Computed values

[SevenNet-l3i5 (machine-learned potential)] tetragonal Li4CaN2 (I4_1/amd, No. 141), -1.2% (001) biaxial strain: volume = 12.8 Å³ per atom
[DFT-HSE06] YBaPI2 (P-6m2), at 6 GPa: calculated smallest direct gap = 1.311 eV
[DFT-PBEsol] cubic Cs2TeBrF6 (Fm-3m, No. 225): density of states within about 0.2 eV of the Fermi level = 0.403 states/eV per atom
[PBE0] trigonal CdGeNP (P3m1, No. 156): calculated smallest direct gap = 1.788 eV
[DFT-PBE] rhombohedral Sc5Y2N7 (R-3m, No. 166): formation energy = -1.82 eV per atom
[DFT-PBEsol] FeB-type titanium monoboride, +2% (001) biaxial strain: lattice constant a = 6.182 Å, lattice constant b = 3.095 Å, lattice constant c = 4.494 Å, density = 4.533 g/cm³, mean distance to the nearest neighbour = 2.089 Å, shortest distance from Ti to its first shell of neighbours = 2.346 Å [expt.: TiB (Pnma): a = 6.14, c = 4.57 Å (polycrystal, Debye-Scherrer X-ray powder diffraction, on the paper's own axes); unstrained TiB (Pnma): density = 4.56 g/cm³]
[DFT (LDA)] rhombohedral La2Ag4ZnGa (R-3m, No. 166): density of states within about 0.2 eV of the Fermi level = 0.522 states/eV per atom
[DFT-r2SCAN] WTiS3Se, 2D sheet: mean distance to the nearest neighbour = 2.430 Å, height between the outermost atoms = 3.215 Å, lattice constant a = 3.271 Å, lattice constant b = 5.769 Å, mean distance from the Ti site to its 6 nearest neighbours = 2.465 Å
[MACE-MPA-0 (machine-learned potential)] tetragonal BaFe2PBi (I4mm, No. 107): shear modulus (Hill average) = 31.99 GPa, Young's modulus (Hill average) = 82.10 GPa, elastic constant C11 = 102.8 GPa, elastic constant C12 = 30.29 GPa, elastic constant C13 = 53.61 GPa, elastic constant C33 = 88.06 GPa
[DFT-PBE] rhombohedral CrGeSeTe (R3m, No. 160): net magnetic moment = 1.00 μB per atom
[DFT-r2SCAN] monoclinic TaNbVN3 (Pm, No. 6), -2.4% (100) biaxial strain: volume = 9.8 Å³ per atom
[PET-MAD-S 1.6 (machine-learned potential)] tetragonal Pb3STe2 (I4/mmm, No. 139): volume = 32.4 Å³ per atom
[DFT-PBE] orthorhombic ZrWO5 (Pmn2_1, No. 31): calculated band gap = 1.06 eV
[PBE0@PBE] tetragonal RbKHgO2 (I4mm, No. 107), +2.4% uniaxial deformation along [001]: calculated band gap = 4.21 eV
[PET-OMat-S (machine-learned potential)] cubic YPb3 (Pm-3m, No. 221): lowest optical phonon at the zone centre (negative if imaginary) = 61.73 cm⁻¹
[PBE+D3(BJ)] monoclinic AuSbS2 (C2/m, No. 12), under 1 GPa: calculated band gap = 0.00 eV
[DFT-PBE] V3Mn (Cmmm), +2.4% uniaxial strain along [001]: density of states within about 0.2 eV of the Fermi level = 1.013 states/eV per atom, energy relative to the unstrained cell = 4.310 meV/atom, uniaxial stress, positive in tension = 4.439 GPa
[HSE06@PBE] orthorhombic MgZn2O3 (Imm2, No. 44): calculated band gap = 3.27 eV [expt.: MgZn2O3 (alloy, P63mc): band gap = 3.99 eV (film, optical transmission)]
[mBJ] orthorhombic GaB2N2P (Amm2, No. 38), lattice fixed to that of AlB2N2P: mean electron effective mass = 0.49 electron masses
[PET-MAD-S 1.6 (machine-learned potential)] orthorhombic AlBNSb (Pmm2, No. 25): formation energy = 0.01 eV per atom
[DFT-HSE06] MgCdZn2O4 (P3m1): calculated band gap = 1.85 eV
[DFT-HSE06] rhombohedral MgAl2S2Se2 (R-3m, No. 166): calculated band gap = 3.36 eV
[DFT-r2SCAN] KBrF4 (I4/mcm): lattice constant a = 6.142 Å, density = 3.105 g/cm³, mean distance to the nearest neighbour = 2.050 Å [expt.: a = 6.174, c = 11.103 Å (KBrF4 type)]
[optB88-vdW] hexagonal lead monoxide (P6_3/mmc, No. 194): formation energy = -1.15 eV per atom [expt.: PbO (litharge (red), P4/nmm): formation enthalpy = -219 kJ/mol (298.15 K)]
[DFT (LDA)] hexagonal K5TeCl3 (P-62m, No. 189) (remark: doubtful): hole mass (harmonic mean over directions) = 0.773 m_e
[DFT-PBEsol] hexagonal FeCo7 (P-6m2, No. 187): density of states within about 0.2 eV of the Fermi level = 0.954 states/eV per atom, spin polarisation near the Fermi level = -59.57 %, largest spin moment on one atom = 2.354 μB
[rVV10] trigonal Ge2Y2Te5 (P-3m1, No. 164): volume = 32.2 Å³ per atom
[DFT-PBE] tetragonal Ho2Co2Pb (P4/mbm, No. 127): lattice constant a = 7.371 Å, lattice constant c = 3.740 Å
[DFT-PBEsol] orthorhombic MgHf2O5 (Cmcm, No. 63), +1% (010) biaxial strain: longest distance from Hf to its first shell of neighbours = 2.221 Å, strain normal to the (010) plane = -0.790 %
[DFT-PBE] monoclinic In3AlP2As2 (Cm, No. 8): density = 4.601 g/cm³, mean distance to the nearest neighbour = 2.516 Å, lattice constant a = 13.94 Å, lattice constant b = 4.201 Å, lattice constant c = 7.304 Å, β of the conventional cell = 100.1 °
[revPBE] SrAl4 (I4/mmm): density of states within about 0.2 eV of the Fermi level = 0.252 states/eV per atom
[rev-vdW-DF2] PbNiCl4 (C2/m), -3% biaxial strain in the (100) plane: lattice constant a = 11.67 Å, lattice constant b = 3.624 Å, lattice constant c = 6.829 Å, density = 4.819 g/cm³, mean distance to the nearest neighbour = 2.488 Å, shortest distance from Ni to its first shell of neighbours = 2.411 Å